Calculated properties

TASK predicts that SrO2 [Immm] has a calculated band-gap energy of 3.54 eV.

DD-RSH-CAM with spin-orbit coupling predicts that LaRhF₆ [R-3, no. 148] has a calculated band-gap energy of 8.42 eV.

r2SCAN predicts that pyrochlore Lu₂Ru₂O₇ has a calculated band-gap energy of 0.12 eV.

HSE06 gives Ba₂Cu₂O₃ [C2/m, no. 12] a calculated band-gap energy of 3.53 eV.

HSE06 gives MgGa₂GeN₄ [I-42m, no. 121] a calculated band-gap energy of 3.45 eV.

r2SCAN+rVV10 gives GaPbSb [I4mm] a calculated band-gap energy of 0.00 eV.

HSE06 predicts that AgAl₅Te₈ [P-42m, no. 111] has a calculated band-gap energy of 1.65 eV.

G0W0 with spin-orbit coupling gives SrLu₂Se₄ [Pnma, no. 62] a calculated band-gap energy of 2.72 eV.

DD-r2SCANH with spin-orbit coupling predicts that ScIn₃S₆ [R3, no. 146] has a calculated band-gap energy of 2.67 eV.

HSE06 gives MgSc₂S₄ thiospinel a calculated band-gap energy of 2.63 eV. As measured, it has a band gap of 3.0 eV (powder, 300 K, optical).

HSE06 gives Bi2O2S [Pnnm] a calculated band-gap energy of 1.58 eV.

HSE06 predicts that wurtzite AlN [P63mc] has a calculated band-gap energy of 5.60 eV. When AlN (P63mc) is measured, the band gap is 6.2 eV (wurtzite, 300 K, direct).

r2SCAN gives Ca₃Au₂Bi₂ [Cmmm, no. 65] a calculated band-gap energy of 0.00 eV.

HSE06 gives Ba₅Sb₄ [Cmce, no. 64] a calculated band-gap energy of 0.73 eV.

r2SCANh predicts that alpha-Ga2O3 [R-3c] has a calculated band-gap energy of 4.57 eV. In experiments on Ga2O3 (R-3c), the band gap is 5.1 eV (α, corundum).

HSE06 predicts that NaVO₂(SeO₄)·H₂O [P2₁/c, no. 14] has a calculated band-gap energy of 4.66 eV.

DD-r2SCANH with spin-orbit coupling predicts that Y4In4O11 [P1] has a calculated band-gap energy of 2.92 eV.

HSE06+D3 gives Bi₄SiS₇ [P-3m1, no. 164] a calculated band-gap energy of 0.81 eV.

HSE06 gives GeSe [R3m, no. 160] a calculated band-gap energy of 0.61 eV. Experimentally, GeSe (orthorhombic, Pnma) has a band gap of 1.16 eV.

r2SCAN+rVV10 gives AgZnInTe3 [Cm] a calculated band-gap energy of 0.55 eV.

r2SCANh predicts that MgHgGe₂P₄ [I-4, no. 82] has a calculated band-gap energy of 1.87 eV.

DD-r2SCANH with spin-orbit coupling predicts that AgZn₂InTe₄ [I-42m, no. 121] has a calculated band-gap energy of 1.36 eV.

PBE0 predicts that γ-Ca2SiO4 [Pnma] has a calculated band-gap energy of 6.67 eV.

r2SCAN predicts that Nb2Te2Se [P21/m] has a calculated band-gap energy of 0.00 eV.